Simulation summary

When the (110) surface of YScN2 (space group P4/mmm) (14.2 Å film) is calculated with PBE, the CBM depth below vacuum is 3.1 eV.
We ran PBEsol on the (001) face of B1 indium nitride (20.9 Å film) (remark: doubtful) and found that its average DOS within approximately ±0.2 eV of the Fermi level is 0.051 states/eV per atom.
We ran LDA on Se on the S site (Se_{S}) in HfSTe (space group P-6m2, no. 187) (1 in 8) and found that its average DOS within approximately ±0.4 eV of the Fermi level is 0.563 states/eV per atom.
When a sheet of 4H-SnS2 (space group P63mc) (1 layer) is calculated with HSE06@PBE, the ionization potential (IP) is 7.3 eV. Experiment gives SnS2 (P-3m1) an ionisation energy of 6.44 eV (single crystal, 300 K, slight surface contamination, possible band bending, XPS).
When the (100) face of Al4CuRu (space group I422, no. 97) (9.0 Å film) is calculated with PBE, the average DOS within approximately ±0.2 eV of the Fermi level is 0.572 states/eV per atom.
When a neutral Bi-on-As antisite in BiAs (space group R3m) (32-atom cell, As-rich) is calculated with LDA (remark: doubtful: it includes the strain energy of another functional's geometry), the E_f is 0.1 eV.
When hR3-calcium disilicide is calculated with PBE (remark: doubtful: it includes the strain energy of another functional's geometry), the formation enthalpy is -0.4 eV atom⁻¹. Measurements on CaSi2 (6-layer polytype, R-3m) find a formation enthalpy of -113.4 kJ/mol (powder, 298 K, Knudsen effusion mass spectrometry and microbalance).
When the (11-20) face of Hg2SSe (space group P3m1, no. 156) (4.3 Å film) is calculated with HSEsol, the ionization potential (IP) is 6.1 eV.
We ran LDA on a (100) film of Li2VO2F (about 9 Å thick (on the ordered crystal's own axes), with Fe for the outermost V) and found that its electron work function is 4.5 eV.
We ran optB88-vdW on WGeSi (space group I4mm) and found that its lowest optical-branch frequency at the BZ center (negative for an imaginary mode) is 169.0 cm^-1.
We ran PBE on the (100) surface of TiNiSi2 (space group Pmn21) (7.6 Å film) and found that its specific surface energy is 1.4 J/m^2.
When WTiNbVO8 (space group Pm) is calculated with LDA, the net spin moment is 0.1 μB per atom.
We ran r²SCAN on β-cristobalite silica (space group I-42d, no. 122) and found that its theoretical widest band gap in the vicinity of the Fermi level is 6.529 eV and its theoretical occupied-unoccupied gap is 6.529 eV. In the lab, SiO2 (amorphous) shows a band gap of 8.9 eV (approximate).
We ran PBEsol on a neutral vacant In site (Va_{In}) in AlInO3 (space group R3c, no. 161) (40-atom cell) and found that its net magnetic moment of the simulation cell (spin only) is 2.999 Bohr magnetons and its highest spin moment of any atom is 0.393 Bohr magnetons.
We ran PBEsol on the (0001) face of C40 tungsten disilicide (4.4 Å film) and found that its electron work function is 4.4 eV. When WSi2 (I4/mmm) is measured, the work function is 4.7 eV (300 K).
We ran r²SCAN on the (11-20) face of CdSeTeZn (space group R3m, no. 160) (15.3 Å film) and found that its CBM depth below vacuum is 4.1 eV.